Computed values

* rhombohedral PbSb2S4 in R-3m: rev-vdW-DF2 calculated band gap 0.42 eV [experiment: PbSb2S4 (zinkenite, F5_6 orthorhombic, Pnma): band gap 1.13 eV (300 K, photoconductivity spectra)]
* monoclinic SnBi5S5 in C2/m: LDA (VWN) calculated band gap 0.00 eV
* scheelite-type yttrium orthovanadate in I41/a, -1.5% [001] uniaxial strain: HSE06 calculated band gap 4.48 eV [experiment: unstrained YVO4 (zircon, I41/amd): band gap 3.8 eV (single crystal, optical absorption and reflectance)]
* tetragonal PbPd2Sc2 in P4/mbm: HSE03 calculated band gap 0.00 eV